{"formula": "copper(III) fluoride", "sg": "P6_322", "xc": "BLYP+D3(BJ)", "remark": "without LO-TO splitting", "ω_max(Γ) [cm⁻¹]": 479}
{"formula": "SrAg5", "sg": "F-43m", "case": "at 1.5 GPa", "xc": "HISS", "remark": "without LO-TO splitting", "ω_max(Γ) [cm⁻¹]": 213}
{"formula": "Bi4Sb2Se3", "sg": "P-3m1", "case": "lattice fixed to that of Bi4As2Se3", "xc": "rVV10", "remark": "without LO-TO splitting", "ω_max(Γ) [cm⁻¹]": 160}
{"formula": "CaCd2ZnSe4", "sg": "R3m", "xc": "r²SCAN", "remark": "without LO-TO splitting", "ω_max(Γ) [cm⁻¹]": 257}
{"formula": "CuSnBi", "sg": "P63mc", "xc": "r²SCAN", "remark": "without LO-TO splitting", "ω_max(Γ) [cm⁻¹]": 171}
{"formula": "Ca2VN3", "sg": "C2/c", "case": "lattice fixed to that of Ca2NbN3", "xc": "GGA-PBEsol", "remark": "without LO-TO splitting", "ω_max(Γ) [cm⁻¹]": 729}
{"formula": "CdHg5Te6", "sg": "P3m1", "case": "uniaxial [0001] strain of +1.6%", "xc": "r²SCAN", "remark": "without LO-TO splitting", "ω_max(Γ) [cm⁻¹]": 143}
{"formula": "W3Hg", "sg": "Pm-3n", "case": "lattice fixed to that of Ta3Hg", "xc": "HISS", "remark": "without LO-TO splitting", "ω_max(Γ) [cm⁻¹]": 149}
{"formula": "H-phase Ti2AlN", "case": "under biaxial strain of +1% in the (0001) plane", "xc": "CHGNet 0.3.0 (machine-learned potential)", "remark": "without LO-TO splitting", "ω_max(Γ) [cm⁻¹]": 411}
{"formula": "wurtzite gallium(III) arsenide", "sg": "P6_3mc", "case": "under biaxial strain of +1.5% in the (11-20) plane", "xc": "HSE", "remark": "without LO-TO splitting", "ω_max(Γ) [cm⁻¹]": 264, "lab value": "GaAs (P63mc): highest zone-centre phonon 267 cm⁻¹ (nanostructure, Raman scattering at room temperature)"}
{"formula": "BaAu2O4", "sg": "I4_1/a", "case": "+2.4% strain along [001], no Poisson relaxation", "xc": "r2SCAN+D3(BJ)-ATM", "remark": "without LO-TO splitting", "ω_max(Γ) [cm⁻¹]": 602}
{"formula": "famatinite Cu3SbS4", "case": "uniaxial [100] strain of +2%", "xc": "AM05", "remark": "without LO-TO splitting", "ω_max(Γ) [cm⁻¹]": 305, "lab value": "Cu3SbS4 (I-42m): highest zone-centre phonon 340 cm⁻¹ (nanostructure, micro-Raman)"}